Simulation summary

Compound  Symmetry  Case  Method  Remark  Result  experimental value
CsCl-type cesium bromide  -  -  GW (G₀W₀@PBE)  -  computed lowest direct band-gap energy E_dir 6.502 eV  band gap 7.3 eV
lonsdaleite silicon  -  +2.4% strain along the [1-100] axis, no transverse cell relaxation  modified Tersoff (force field)  without LO-TO splitting  top zone-centre optical mode 608 cm⁻¹  unstrained Si (4-layer polytype, P63/mmc): highest zone-centre phonon 516 cm⁻¹ (powder, Raman at room temperature)
Cu5NiSn2  Pmm2  +2.4% [001] uniaxial strain  PBEsol  -  volume per atom 14 Å³ per atom  -
KYGa2Sb2  Pmm2  at 1.5 GPa  PBE  -  computed bandgap 0.0 eV  -
CaMg2As2  P-3m1  biaxial ε∥ = +1.6%, (0001) plane  PBE  -  volume per atom 24 Å³ per atom  unstrained CaMg2As2 (P-3m1): volume 23.26 Å³/atom (diffraction)
ordered Ga0.5Al0.5Sb  Cm  -  r2SCAN  -  ΔHf -0.2 eV atom⁻¹  -
BeO (beryllium oxide)  F-43m  biaxial ε∥ = +0.8%, (111) plane  r2SCAN  -  E_strained − E_unstrained 1.332 meV per atom; mean biaxial stress (tension positive) 4.401 GPa  -
Ga3PAs2  P3m1  -  CHGNet 0.3.0 (machine-learned potential)  -  volume per atom 23 Å³ per atom  -
rutile tin dioxide  P42/mnm  +2.4% biaxial (110) strain at constant perpendicular cell length  SevenNet-l3i5 (machine-learned potential)  -  E_strained − E_unstrained 20.23 meV per atom; mean biaxial stress (tension positive) 10.10 GPa  -
Cs2ZrF4I2  P4/mmm  -  PBE  -  volume per atom 29 Å³ per atom  -
TiVO4  P21/m  biaxial ε∥ = -3%, (100) plane  PBE+U  doubtful: the cells may differ in a second way, such as a distortion that only some of them made, so their differences needn't come from the stated change  electron effective mass 1.39 m_e  -
2H-molybdenum ditelluride  -  at 0.5 GPa  HSE06@PBE  -  computed bandgap 1.0 eV  MoTe2 (2H, P63/mmc) at ambient pressure: band gap 1.0 eV
ordered GaP0.75As0.25  I-42m  -  r2SCAN  -  harmonic average of the effective mass of holes over crystal directions 0.203 m_e; G_Hill 55.36 GPa; VRH-averaged elastic modulus E 136.3 GPa; elastic tensor component C11 136.6 GPa; elastic tensor component C12 58.17 GPa  -
B3 zirconium carbide  -  -  PBEsol  -  volume per atom 16 Å³ per atom  ZrC (Fm-3m): volume 12.98 Å³/atom (298 K, diffraction)
VOF (vanadium(III) oxyfluoride)  R-3  -  LDA  -  ΔHf -2.7 eV atom⁻¹  -
B1 potassium chloride  -  -  r2SCAN  -  melting point 926.6 K  melting point 770 °C (rock-salt)
Ni3SO6  R3  FM spin arrangement  HSE06  -  computed bandgap 3.1 eV  -
YSc2InN4  R-3m  -3.6% strain along the [0001] axis, no transverse cell relaxation  optB88-vdW  -  computed bandgap 0.8 eV  -
ZnAl2ZrN4  Pm  at 6 GPa  GLLB-SC  -  electron effective mass 0.38 m_e  -
ZrHf5N6  C2/m  -  PBE  -  volume per atom 12 Å³ per atom  -
LaNbS4  I-4m2  -  PBEsol  -  volume per atom 27 Å³ per atom  -
BaFe2P2Cl2  C2/m  -  PBEsol  -  computed bandgap 0.0 eV  -
fcc tantalum  -  -  r2SCAN  doubtful: the cell is unstable against strain in DFT  elastic tensor component C11 124.0 GPa; elastic tensor component C12 234.6 GPa; elastic tensor component C44 82.98 GPa  -
LaCeAl2Sn2  P-6m2  -  r2SCAN  doubtful: it includes the strain energy of another functional's geometry  ΔHf -0.6 eV atom⁻¹  -
Sr2SnTiO6  I4/m  -  LDA  doubtful: it includes the strain energy of another functional's geometry  ΔHf -3.2 eV atom⁻¹  -
ZrW2VSi4  Pm  -  SevenNet-l3i5 (machine-learned potential)  -  incompressibility 194 GPa  -
ordered MoSe0.5S1.5  -  sheet, biaxial strain ε∥ = -0.8%  GFN1-xTB (tight binding)  without LO-TO splitting  top zone-centre optical mode 399 cm⁻¹  -
ordered W0.5Mo0.5S0.5Se1.5  P3m1  biaxial ε∥ = +3%, (0001) plane  HSE06@PBE  -  computed bandgap 0.7 eV  -
ordered Li2Zr0.5Ti0.5SiO5  P4mm  biaxial ε∥ = +1.2%, (001) plane  PBEsol  -  volume per atom 11 Å³ per atom  -
PdPtZn2  P4/mmm  fixed PdNiZn2 cell  PBE  -  N(E) within ~0.2 eV of EF 0.324 states/eV per atom; mean Fermi velocity ⟨vF⟩ 7.515 10⁵ m/s  -
VNbCB  R3m  +2% [0001] uniaxial strain  PBE  -  volume per atom 11 Å³ per atom  -
PbSi5C5Sn  P3m1  -  PET-OMat-S (machine-learned potential)  -  ΔHf 0.2 eV atom⁻¹  -